crystal; symmetry; case; theory; remark; result; experiment
Co7Ge; Im-3m; -; DFT-r2SCAN; -; net magnetization 1.62 μB per atom; -
Zn3Si5P6; R3; -; LAK; -; compression modulus 91 GPa; -
CsFeMoO5; P212121; (010) surface; DFT-r2SCAN; -; surface formation energy 0.48 J m-2; -
AlB3C3; Pnma; -; diffusion Monte Carlo on cohesion (with LDA's fixed nodes); -; E_coh (DMC) 6.42 eV atom⁻¹; -
Sc3ZrN; R3m; -; DFT-r2SCAN; the magnetic order is undecided; "maximum local magnetic moment 0.40 Bohr magnetons; J_s 0.01 T; abs((N_↑ − N_↓)/(N_↑ + N_↓)) at E_F 2 %; energy by which FM order is favored over the best competing order -1 meV per magnetic atom"; -
Mo2FeBe2; P4/mbm; -; DFT-r2SCAN; -; "mass per unit volume 7.62 g/cc; energy above the lowest-energy combination of other phases 100 meV atom⁻¹; cohesive energy 4.81 eV atom⁻¹; Fermi-level density of states 0.39 per eV per atom"; -
Ba3Sn4Ge2; C2/m; start: HSE06; G₀W₀@HSE06 with spin-orbit coupling; -; "energy margin of the topological classification (G0W0) 0.73 eV; signed inversion gap at the G0W0 level (negative when bands are inverted) -1.70 eV; lasting inversion energy E_inv at the G_0W_0 level -0.73 eV"; -
BaS2; Cmce; -; HSEsol; -; "theoretical E_g (direct) 3.03 eV; theoretical band gap with SOC 2.90 eV; mass per unit volume 3.78 g/cc; energy above the lowest-energy combination of other phases 61 meV atom⁻¹"; "BaS2 (C2/c): optical gap 2.7 eV (give or take 0.1, taken as an indirect gap, at room temperature, from a Tauc plot of transmittance, on a polycrystalline film); BaS2 (YbS2 type, C2/c): density 3.84 g/cm³ (single crystal, X-ray density, X-ray diffraction)"
YC; P21/c; -; r²SCAN+rVV10; -; "mass per unit volume 4.91 g/cc; energy above the lowest-energy combination of other phases 28 meV atom⁻¹; cohesive energy 6.48 eV atom⁻¹; Fermi-level density of states 0.31 per eV per atom"; -
CuV8O20; Amm2; -; DFT-r2SCAN; -; enthalpy of formation -2.38 eV atom⁻¹; -
Sc2Ni4Cu2Ga5; Pm-3; -; DFT-r2SCAN; -; "modulus of rigidity 68 GPa; Young's modulus 175 GPa"; -
rhombohedral BaCeO3; R-3c; -; DFT-r2SCAN; -; cell volume per atom 17.2 A^3/atom; volume 17.32 Å³/atom (diffraction)